First-principles data

r²SCAN gives tetragonal CdZn4Se5 (I-4m2, tetragonal) a largest linear electro-optic coefficient of 3.30 pm/V, a maximum electro-optic figure of merit n³r of 54.3 pm/V and a largest electro-optic n³r normalised to the permittivity along the field of 5.59 pm/V. r²SCAN gives rhombohedral Ba3Lu4O9 (R3, rhombohedral) a largest linear electro-optic coefficient of 2.79 pm/V, a maximum electro-optic figure of merit n³r of 22.0 pm/V and a largest electro-optic n³r normalised to the permittivity along the field of 1.10 pm/V. r2SCAN and r2SCAN+rVV10 gives orthorhombic BaCu2SnSe4 (Ama2, orthorhombic) a largest linear electro-optic coefficient of 2.40 pm/V, a maximum electro-optic figure of merit n³r of 65.9 pm/V and a largest electro-optic n³r normalised to the permittivity along the field of 5.18 pm/V. r²SCAN gives orthorhombic Zn2GaTaN4 (Pmn21, orthorhombic) a largest linear electro-optic coefficient of 1.58 pm/V, a maximum electro-optic figure of merit n³r of 24.7 pm/V and a largest electro-optic n³r normalised to the permittivity along the field of 1.96 pm/V. r2SCAN and r2SCAN+rVV10 gives Li2SnSe3 (Cc) a largest linear electro-optic coefficient of 5.93 pm/V, a maximum electro-optic figure of merit n³r of 71.3 pm/V and a largest electro-optic n³r normalised to the permittivity along the field of 7.93 pm/V. r²SCAN gives NaSiBO4 (P63) a largest linear electro-optic coefficient of 0.37 pm/V, a maximum electro-optic figure of merit n³r of 1.50 pm/V and a largest electro-optic n³r normalised to the permittivity along the field of 0.23 pm/V. r²SCAN predicts that BiZn2ScO6 (R3) has a largest linear electro-optic coefficient of 5.79 pm/V, a maximum electro-optic figure of merit n³r of 66.6 pm/V and a largest electro-optic n³r normalised to the permittivity along the field of 2.97 pm/V. r²SCAN gives tetragonal ZnBeS2 (I-42d, tetragonal) a largest linear electro-optic coefficient of 0.97 pm/V, a maximum electro-optic figure of merit n³r of 11.7 pm/V and a largest electro-optic n³r normalised to the permittivity along the field of 1.46 pm/V. r²SCAN gives K4Al3Si3O12Cl (P-43n) a largest linear electro-optic coefficient of 0.61 pm/V, a maximum electro-optic figure of merit n³r of 1.99 pm/V, a largest electro-optic n³r normalised to the permittivity along the field of 0.45 pm/V and an optical index n of 1.484. r²SCAN gives MgCO3 (P321) a largest linear electro-optic coefficient of 0.63 pm/V, a maximum electro-optic figure of merit n³r of 2.80 pm/V and a largest electro-optic n³r normalised to the permittivity along the field of 0.38 pm/V. r²SCAN gives SrLaAl3O7 (Cmm2) a largest linear electro-optic coefficient of 0.36 pm/V, a maximum electro-optic figure of merit n³r of 1.96 pm/V and a largest electro-optic n³r normalised to the permittivity along the field of 0.20 pm/V. r²SCAN predicts that monoclinic Zn2Al2S5 (P21, monoclinic) has a largest linear electro-optic coefficient of 1.29 pm/V, a maximum electro-optic figure of merit n³r of 14.0 pm/V and a largest electro-optic n³r normalised to the permittivity along the field of 1.79 pm/V. r²SCAN predicts that Sr2Al2SiO7 (P21) has a largest linear electro-optic coefficient of 0.34 pm/V, a maximum electro-optic figure of merit n³r of 1.59 pm/V and a largest electro-optic n³r normalised to the permittivity along the field of 0.22 pm/V. r2SCAN and r2SCAN+rVV10 gives monoclinic Mg2Cd2Te3Se (C2, monoclinic) a largest linear electro-optic coefficient of 3.83 pm/V, a maximum electro-optic figure of merit n³r of 54.1 pm/V and a largest electro-optic n³r normalised to the permittivity along the field of 6.29 pm/V. r²SCAN predicts that tetragonal Sm3Si6N11 (P4bm, tetragonal) has a largest linear electro-optic coefficient of 1.90 pm/V, a maximum electro-optic figure of merit n³r of 21.8 pm/V and a largest electro-optic n³r normalised to the permittivity along the field of 1.96 pm/V. r²SCAN predicts that sulvanite-type Cu3TaS4 has a largest linear electro-optic coefficient of 0.77 pm/V, a maximum electro-optic figure of merit n³r of 10.8 pm/V, a largest electro-optic n³r normalised to the permittivity along the field of 1.78 pm/V and an optical index n of 2.411. When Cu3TaS4 (P-43m) is measured, the refractive index is 2.45 (film, at 477 nm, optical interference fringes).